TlSbF6 (space group R-3) by r²SCAN -> bulk modulus 22 GPa
wurtzite HgTe, on the lattice of CdTe by Stillinger-Weber (force field) -> bulk modulus 41 GPa; vs observed: unstrained HgTe (F-43m): bulk modulus 42.3 GPa
RuGaCl6 (space group R-3, no. 148) by r²SCAN -> bulk modulus 45 GPa
Hf3BN2 (space group Immm, no. 71) by GGA-PBEsol -> bulk modulus 249 GPa
Hf2Zr2TiSe10 (space group R3m, no. 160) by MACE-MPA-0 (machine-learned potential) -> bulk modulus 85 GPa
CoSn (space group C2/m) by r²SCAN -> bulk modulus 132 GPa
MnPt2Cd (space group P4/mmm, no. 123) by PET-OMat-S (machine-learned potential) -> bulk modulus 147 GPa
AlAg2Cu5 (space group C2/m, no. 12) by PET-OMat-S (machine-learned potential) -> bulk modulus 120 GPa